Calculated properties

r²SCAN+rVV10, from the optical spectrum predicts that Sc2HfSe4 [P21/m] (wavelength: 633, thickness: 200) has a plasma energy of the free electrons of 2.12 eV.
phonons at Γ and the response to a field (r²SCAN+rVV10) predicts that ZrSeS [P3m1] (temperature: 300, bands: hse06, carriers: electrons, doping: 19) has a static permittivity, as AMSET was given it of 33.2 and a polar phonon's effective energy of 35 meV.
r²SCAN gives SrGaH [R-3m] a density of 4.09 g/cm³, an energy above competing phases of 66 meV/atom, a cohesive energy of 2.89 eV/atom and a states at Fermi level of 0.27 per eV per atom.
phonons alone in r²SCAN, at 300 K gives Sc2RuAg3 [P4/mmm] a mean free path of electrons at 300 K in r2SCAN of 14.4 nm.
r²SCAN+rVV10 gives ZnSO4 [I-4] a volume of 14.2 Å³ per atom. When ZnSO4 (Pnma) is measured, the volume is 11.48 Å³/atom (diffraction).
r²SCAN+rVV10 gives ordered K0.5Li1.5Se [P-3m1] a theoretical band gap of 3.59 eV.
HSE gives TlBiO2 [P2/c] an energy of formation of -0.90 eV per atom.
GGA-PBEsol predicts that MgPdAs [F-43m] (wavelength: 633, thickness: 10) has a chroma C* of 22, a share of sunlight that a flat surface absorbs of 44 %, a transmittance of daylight through a film 10 nm thick of 63 %, a width of the hyperbolic range of photon energy of 0.00 eV and a contrast of the reflectance between polarisations at 633 nm of 0 points.
PBEsol with the coupling to phonons predicts that TaBeB [P-6m2] has a Sommerfeld coefficient γ of 0.39 mJ/(mol K²).
r²SCAN+rVV10 predicts that CsAlTiO4 [I-4] has an energy of formation of -3.09 eV per atom.
r²SCAN+rVV10 gives MoO2(OH) [P1] a static permittivity of 13.3.
r²SCAN with independent particles and HSE06's gap, where absorption reaches 1 per μm predicts that BaAgP [P63/mmc] (gap: HSE06, wavelength: 589, thickness: 500) (remark: by direct transitions alone, 0.07 eV above the indirect gap) has a photon energy at which absorption reaches 1 per μm of 1.02 eV.
r²SCAN gives Sc2B [Pnma] a density of 2.95 g/cm³, an energy above competing phases of 290 meV/atom and a cohesive energy of 4.91 eV/atom.
r²SCAN gives VRhGe [Pnma] a volume of 14.6 Å³ per atom.
r²SCAN+rVV10, from the Fermi surface gives La2MgSi2 [P4/mbm] a mean plasma frequency of 2.36 eV.
r²SCAN gives orthorhombic IrSi a reflectance at 58.4 nm by TDDFT of 28.0 %, a reflectance at 30.4 nm by TDDFT of 1.19 %, a depth of absorption at 58.4 nm by TDDFT of 7.6 nm and a depth of absorption at 30.4 nm by TDDFT of 18.1 nm.
r²SCAN+rVV10 gives Na2MoO3S [P21/m] a density of 3.10 g/cm³, an energy above competing phases of 54 meV/atom and a cohesive energy of 4.74 eV/atom.
r²SCAN predicts that ZrIn3SiTe [P4/nmm] has a share of sunlight that a flat surface absorbs of 26 %, a plasmonic quality −ε1/ε2 at 633 nm of 0.87, a reflectance at 633 nm of 75 %, a transmittance of daylight through a film 10 nm thick of 20 % and a contrast of the reflectance between polarisations at 633 nm of 2 points.
r²SCAN gives Li7Cu4Si4 [P-43m] a net moment of 0.00 μB per atom.
r²SCAN, of the electrons alone, at long wavelengths gives Ca2CdP2 [Cmc21] a refractive index of 2.884 and a birefringence of 0.056.
r²SCAN gives MoSi2N4 [P63/mmc] a net moment of 0.00 μB per atom.
r²SCAN gives Ca2Pd2Si [Fdd2] a volume of 21.0 Å³ per atom.
GGA-PBEsol predicts that Ta2BeGe2 [P4/mbm] has an energy of formation of 0.02 eV per atom.
r²SCAN gives ordered TiZnGa0.5Al1.5 [Cmmm] a net moment of 0.00 μB per atom.
r²SCAN gives K2Ni3S4 [Fddd] a share of the lattice thermal conductivity that is tunnelling between modes in r2SCAN at 300 K of 8 %, a ratio of the best direction's lattice thermal conductivity to the worst's at 300 K by the Boltzmann equation in r2SCAN of 7.30, a lattice thermal conductivity in its worst direction at 300 K by the Boltzmann equation in r2SCAN of 0.44 W/(m K), a mean width of the phonons, as a share of their frequency, in r2SCAN at 300 K of 1.7 %, a lattice thermal conductivity in its best direction at 300 K by the Boltzmann equation in r2SCAN of 3.18 W/(m K) and a free path beyond which half of the heat is carried at 300 K by the Boltzmann equation in r2SCAN of 7.4 nm.
GGA-PBEsol predicts that LaMnH9 [P-6m2] has a volume of 7.0 Å³ per atom.
r²SCAN gives TlCuSe [P4/nmm] a density of 8.27 g/cm³, an energy above competing phases of 28 meV/atom and a cohesive energy of 3.13 eV/atom.
r²SCAN gives CsRbCoH5 [P21/m] a highest vibration at Γ, without the longitudinal shift of 1826 cm⁻¹, a frequency of the strongest infrared line of 1081 cm⁻¹, a share of the strongest infrared line in the strength of all of 38 %, a strength of the strongest infrared line of 3512 km/mol per formula unit and a strength per volume of all the infrared lines of 67.72 km/mol per Å³.
HSE gives Cs3VO4 [I-43m] a theoretical band gap of 5.57 eV.
r²SCAN gives NbIrSn [F-43m] a density of 11.24 g/cm³, an energy above competing phases of -241 meV/atom and a cohesive energy of 6.26 eV/atom.
HSE predicts that tetragonal KN3 has an energy of formation of -0.06 eV per atom. In the lab, KN3 (I4/mcm) shows a formation enthalpy of -0.33 kcal/mol.
r²SCAN gives SrB2S4 [R3c] a volume of 22.3 Å³ per atom. In experiments on SrB2S4 (R-3), the volume is 21.93 Å³/atom (diffraction).